Computed values

Task: estimate the GGA-PBE result for Li5PCl2 (P2/m) (remark: doubtful).
Answer: orientationally averaged effective hole mass (harmonic average) 1.008 mₑ

Q: What does r2SCAN+rVV10 give for rhombohedral CrCl3?
A: The orientationally averaged effective hole mass (harmonic average) is 2.768 mₑ and the largest on-site spin moment is 2.955 μ_B.
Experimentally, CrCl3 (R-3) has an ordered moment of 2.86 μB (single crystal, for Cr, 5.5 K, single-crystal neutron diffraction).

Task: estimate the WC result for α-PtO2 (P-3m1).
Answer: orientationally averaged effective hole mass (harmonic average) 2.302 mₑ

Q: What does PBE+D3(BJ) give for ordered MoS1.5Te0.5 (Cm)?
A: The orientationally averaged effective hole mass (harmonic average) is 0.942 mₑ.

Q: What does DFT-LDA give for LiInO2 (lithium indium oxide) (R-3m) (remark: doubtful)?
A: The orientationally averaged effective hole mass (harmonic average) is 1.071 mₑ.

Task: estimate the r2SCAN+rVV10 result for ordered SnS1.5Se0.5 (Cm) (remark: doubtful).
Answer: orientationally averaged effective hole mass (harmonic average) 0.600 mₑ

Q: What does r2SCAN meta-GGA give for Ga3AlB2P6 (Cm)?
A: The orientationally averaged effective hole mass (harmonic average) is 0.271 mₑ, the G_Hill is 74.08 GPa, the isotropic Young's modulus in the Voigt–Reuss–Hill (VRH) scheme is 179.9 GPa and the maximum phonon frequency at Γ (simulation cell) is 664.3 cm-1.

Task: estimate the GGA-PBE result for Al6AsP2Sb3 (Cm).
Answer: orientationally averaged effective hole mass (harmonic average) 0.212 mₑ, G_Hill 34.83 GPa, isotropic Young's modulus in the Voigt–Reuss–Hill (VRH) scheme 87.45 GPa, maximum phonon frequency at Γ (simulation cell) 395.1 cm-1 and mixing enthalpy with respect to R3m Al2AsSb and R3m Al2PSb -0.394 meV/atom

Q: What does PBE+D3(BJ) give for a two-dimensional crystal of ordered In0.5Ga0.5Te (Pm) (1 layer)?
A: The orientationally averaged effective hole mass (harmonic average) is 3.530 mₑ.

Task: estimate the GGA-PBE result for Mg2ZnCdSn4O12 (Pm) (remark: doubtful).
Answer: orientationally averaged effective hole mass (harmonic average) 3.323 mₑ

Task: estimate the GGA-PBE result for Hf4Te3SO20 (Pm) (remark: doubtful).
Answer: orientationally averaged effective hole mass (harmonic average) 1.910 mₑ

Task: estimate the optB88-vdW result for Ge2BiSb3Se8 (Cm) (remark: doubtful: the gap is so narrow that the bands may be inverted).
Answer: orientationally averaged effective hole mass (harmonic average) 0.190 mₑ

Task: estimate the GGA-PBE result for InAlSe3 (indium aluminum selenide) (R3c) (remark: doubtful: the gap is so narrow that the bands may be inverted).
Answer: orientationally averaged effective hole mass (harmonic average) 0.510 mₑ

Q: What does GGA-PBE give for Li2TaSbO6 (R-3)?
A: The orientationally averaged effective hole mass (harmonic average) is 2.371 mₑ, the G_Hill is 103.4 GPa, the isotropic Young's modulus in the Voigt–Reuss–Hill (VRH) scheme is 252.1 GPa, the C11 is 273.6 GPa and the C12 is 58.34 GPa.

Q: What does revPBE give for ordered GeS0.2Te0.8 (Cm)?
A: The orientationally averaged effective hole mass (harmonic average) is 0.255 mₑ.

Task: estimate the GGA-PBE result for ordered Sc0.6Al0.4N (Immm).
Answer: orientationally averaged effective hole mass (harmonic average) 0.417 mₑ, G_Hill 148.8 GPa, isotropic Young's modulus in the Voigt–Reuss–Hill (VRH) scheme 362.0 GPa, ν_VRH 0.217 and v_L (polycrystal) 9.942 km s⁻¹

Q: What does DFT-LDA give for Hf2GeSiO8 (C2/m)?
A: The orientationally averaged effective hole mass (harmonic average) is 1.676 mₑ.

Q: What does DFT-LDA give for GeBi2Te4 (R-3m)?
A: The orientationally averaged effective hole mass (harmonic average) is 0.099 mₑ.

Q: What does vdW-DF-C09 give for CsRb3Ba4I12 (Pm)?
A: The orientationally averaged effective hole mass (harmonic average) is 0.975 mₑ.

Task: estimate the rev-vdW-DF2 result for PbBr2 (Pnma).
Answer: orientationally averaged effective hole mass (harmonic average) 1.099 mₑ

Task: estimate the DFT-LDA result for Na3Ta2SbO9 (P-3m1) (remark: doubtful).
Answer: orientationally averaged effective hole mass (harmonic average) 1.473 mₑ

Q: What does PBE+D3(BJ) give for Mo2WSe3Te3 (Cm)?
A: The orientationally averaged effective hole mass (harmonic average) is 1.215 mₑ and the mixing enthalpy with respect to R3m MoSeTe and R3m WSeTe is -1.830 meV/atom.

Q: What does DFT-LDA give for beta-ZrNCl?
A: The orientationally averaged effective hole mass (harmonic average) is 0.817 mₑ.

Task: estimate the r2SCAN meta-GGA result for Na4SeSO8 (F222) (remark: doubtful).
Answer: orientationally averaged effective hole mass (harmonic average) 5.098 mₑ